Task: estimate the rSCAN result for CdRhCo2C (P4/mmm, No. 123).
Answer: net moment 0.5 μB per atom

Task: estimate the r²SCAN result for VGaF3 (Pm-3m) (+2% biaxial strain in the (001) plane).
Answer: net moment 0.0 μB per atom

Q: What does GGA-PBEsol give for Ca2NiO3F (P4/nmm) (on the lattice of Sr2NiO3F)?
A: The net moment is 0.1 μB per atom.

Q: What does DFT-LDA give for Pb2CrWO6 (Fm-3m)?
A: The net moment is 0.2 μB per atom.

Q: What does r²SCAN give for RuGaCl6 (R-3, No. 148) ((0001) biaxial strain, ε = -1.5%)?
A: The net moment is 0.1 μB per atom.

Task: estimate the GGA-PBEsol result for Co2AgCu (R-3m) (spins up-down-up-down).
Answer: net moment 0.0 μB per atom

Q: What does HSE give for MnCoB2 (Pmc2_1, No. 26) (external pressure of 6 GPa) (remark: doubtful: the cell isn't fully relaxed)?
A: The net moment is 1.2 μB per atom.
Experimentally, Co0.5Mn0.5B (alloy, Pnma) at ambient pressure has a saturation moment per atom of 0.4245 μB (VSM).

Task: estimate the r²SCAN result for CaInVF6 (P312, No. 149) (uniaxial [0001] strain of +2%).
Answer: net moment 0.2 μB per atom

Task: estimate the DFT-LDA result for Ru3CoPtNi (P4mm) (on the lattice of Fe3CoPtNi).
Answer: net moment 0.2 μB per atom

Q: What does WC give for Cu2MnSiS3Se (Cm)?
A: The net moment is 0.6 μB per atom.

Q: What does GGA-PBEsol give for manganese monoselenide (P6_3/mmc, No. 194) (remark: not the ground state)?
A: The net moment is 1.9 μB per atom.

Q: What does r²SCAN give for Mn2PdAl3 (P4/mmm, No. 123) (collinear AFM, moments changing sign from one (110) plane to the next)?
A: The net moment is 0.0 μB per atom.

Task: estimate the HSEsol result for Ti2Ag3 (I4/mmm, No. 139) (external pressure of 10 GPa).
Answer: net moment 0.4 μB per atom

Task: estimate the PBEsol+SOC result for H4CuO2F2 (C2/m, No. 12).
Answer: net moment 0.1 μB per atom

Q: What does GGA-PBEsol give for Ba3Ta2CrO9 (P-3m1, No. 164) (uniaxial [0001] strain of +1%)?
A: The net moment is 0.1 μB per atom.

Q: What does DFT-LDA give for TaFeCo4 (F-43m)?
A: The net moment is 1.0 μB per atom.